Calculated properties

[PBE+U] BiFeO3 (P4mm), lattice parameters set to BiRuO3 values: D(E) averaged from about 0.2 eV below to about 0.2 eV above EF = 0.075 states/eV per atom, electron spin polarization in an energy window around EF = 66.68 %, largest atomic spin magnetic moment = 4.162 Bohr magnetons [lab value: unstrained BiFeO3 (perovskite, R3c): ordered moment 3.7 μB (for Fe, neutron diffraction)]
[RPBE] TiTa2NbC4 (P2/m), +1.5% biaxial strain in the (001) plane: D(E) averaged from about 0.2 eV below to about 0.2 eV above EF = 0.353 states/eV per atom
[PBE] ordered SnS0.2Te0.8 (I4/mmm), (001) biaxial strain, ε = +0.5%: unit-cell parameter a = 4.495 Å, lattice parameter c = 31.44 Å, crystallographic density Dx = 5.939 g/cm³, nearest-neighbor distance averaged over all atoms = 3.066 Å, d_min(Te–first shell) = 3.122 Å, d_max from Te to its first coordination shell = 3.334 Å
[PET-OMat-S (machine-learned potential)] NbSi4TaV2 (Pmmm), 4 GPa: mean atomic volume = 14.1 Å^3/atom
[PBEsol] Cu2S4TaTl (Ama2), (001) biaxial strain, ε = -1.2%: electron band mass = 1.11 m0
[PBEsol] RhSi (P2_1/c) (remark: doubtful: the average over energy may be far from the value at the Fermi level itself, and can even change the other way): D(E) averaged from about 0.2 eV below to about 0.2 eV above EF = 0.092 states/eV per atom
[PBE] ordered Si1.5Ge0.5C (I-4m2): E_f = 0.17 eV atom⁻¹
[LDA] skutterudite CeP12Ru4, 2 GPa: unit-cell parameter a = 7.941 Å, crystallographic density Dx = 6.074 g/cm³, nearest-neighbor distance averaged over all atoms = 2.344 Å, d_min(Ru–first shell) = 2.311 Å, d_max from Ru to its first coordination shell = 2.311 Å, ΔV/V = -1.036 % [lab value: CeP12Ru4 (filled skutterudite, Im-3) at ambient pressure: a = 8.038 Å]
[PBEsol] Cu2O4SnZn (P-3m1), (0001) biaxial strain, ε = -1.6% (remark: doubtful): D(E) averaged from about 0.2 eV below to about 0.2 eV above EF = 0.445 states/eV per atom, strain energy = 3.207 meV per atom
[PBE0@PBE] Al4P3As (Amm2), -2.4% biaxial strain in the (001) plane: calculated bandgap = 2.39 eV
[PBE] ordered PbS0.5Se0.5 (R-3m), 0.5 GPa: mean atomic volume = 28.6 Å^3/atom
[rSCAN] MoReSe4 (P-6m2): net spin moment = 0.17 μB per atom
[rev-vdW-DF2] MoO5V (P4/n), (001) biaxial strain, ε = +2.4%: mean atomic volume = 13.6 Å^3/atom [lab value: unstrained MoO5V (P4/n): volume 13.30 Å³/atom (diffraction)]
[PBE] In2Te3, two-dimensional crystal: nearest-neighbor distance averaged over all atoms = 2.958 Å, height difference Δz between the highest and lowest atoms = 7.087 Å, unit-cell parameter a = 4.273 Å, ⟨dNN⟩ (In site, 6-fold coordination) = 3.044 Å
[PBE+D3(BJ)] GaIn4P2Sb3 (Imm2) (remark: doubtful: it includes the strain energy of another functional's geometry): E_f = -0.11 eV atom⁻¹
[PBEsol] O2Th (I4_1/amd): wavenumber of the lowest-lying optical phonon at the Brillouin zone centre (negative if imaginary) = 97.50 cm⁻¹, mean electronic dielectric constant ε∞ = 3.868, n∞ (orientational average) = 1.967, linear birefringence (e-ray index minus o-ray index) = 0.067 [lab value: O2Th (Fm-3m): electronic permittivity 4.7 (295 K, infrared ellipsometry); O2Th (thorianite, Fm-3m): refractive index 2.2 (at 589 nm)]
[PBE] Lu3CuS3Te2 (P-62m), -1.5% biaxial strain in the (10-10) plane: mh* (harmonic average over directions) = 0.612 m0, strain energy = 1.993 meV per atom, average in-plane stress (tensile positive) = -0.534 GPa
[SevenNet-0 (machine-learned potential)] AuSn2Sb2 (Aea2), -1% biaxial strain in the (001) plane: strain energy = 0.480 meV per atom, average in-plane stress (tensile positive) = -0.311 GPa
[PET-MAD-S 1.6+D3(BJ) (machine-learned potential)] AsF4Na (R-3m): modulus of rigidity (Hill average) = 20.71 GPa, E_VRH = 56.42 GPa, C11 = 106.4 GPa, C12 = 72.06 GPa, C13 = 47.35 GPa, C33 = 82.70 GPa
[rev-vdW-DF2] BiGeS4Sb (R3m), under biaxial strain of +2% in the (0001) plane, other dimensions fixed: nearest-neighbor distance averaged over all atoms = 2.714 Å, d_min(Bi–first shell) = 2.767 Å, d_max from Bi to its first coordination shell = 2.946 Å
[rev-vdW-DF2] Mo3S8V (P-6m2): net spin moment = 0.06 μB per atom
[PBEsol] InPd2Sn (P4/mmm): avg. Fermi velocity vF = 8.348 10⁵ m/s
[HSE06] Sb2SnTe4 (R-3m): calculated smallest direct gap = 0.287 eV
[r²SCAN+D3(BJ)] GeN4SnZn2 (Pc): wavenumber of the lowest-lying optical phonon at the Brillouin zone centre (negative if imaginary) = 107.6 cm⁻¹